Computed values

formula	space group	system	theory	remark	E_vac − E_VBM [eV]	measured
(010) monoclinic Cd4 S1 Se3 surface	Cm	10.8 Å film	DFT (PBE)	-	5.81	-
(110) Ga1 P1 surface	-	11.7 Å film	MS2	-	5.60	ionisation energy = 5.95 eV ((110) face)
(010) orthorhombic Cd2 Mg1 S3 surface	Imm2	18.4 Å film	SCAN	-	6.56	-
(100) rutile GeO₂ surface	P4₂/mnm	8.9 Å film	PBE+D3(BJ)	-	8.36	-
Bi2Sb2Se3Te3	Cm	sheet, 2 layers	PBE+D3(BJ)	doubtful	5.37	-
monoclinic Ge2 S1 Se1	P2₁/m	nanosheet, 4 layers	DFT-LDA	-	4.92	Ge2 S1 Se1 (alloy, Pnma): ionisation energy = 5.6 eV (XPS)
(100) tetragonal Bi2 O2 Se1 surface	I4/mmm	7.9 Å film	HSE06 hybrid DFT	-	5.43	Bi2 O2 Se1 (I4/mmm): ionisation energy = 5.1 eV (n-type, valence band level)
1T-SnSe₂	P-3m1	nanosheet, 4 layers	HSE06@PBE	-	6.29	-
(100) orthorhombic Al1 In2 P2 Sb1 surface	Imm2	6.3 Å film	HSE06@PBE	-	5.25	-
GeSiO4	P21	(001) surface, 21.4 Å film	HSE06@PBE	-	9.51	-
Ga2 In2 S1 Se1 Te2	-	nanosheet	DFT (PBE)	doubtful	5.42	-
(010) monoclinic Ge1 N2 Zn1 surface	P2₁/c	9.6 Å film	DFT (PBEsol)	-	5.87	-
TiO2(B)	C2/m	(100) surface, 17.3 Å film	DFT-LDA	-	7.80	TiO2 (anatase, I41/amd): ionisation energy = 7.3 eV (valence band maximum relative to vacuum)
monoclinic Hf2 S6 Zr1	C2/m	nanosheet, 1 layer	SCAN	-	6.69	-
Al2PAs	R3m	(11-20) surface, 7.9 Å film	DFT (PBEsol)	-	5.57	-
Ba3GaN3	-	(0001) film, about 8 Å thick (on the ordered crystal's own axes), with In for the outermost Ga	PW91	-	3.07	-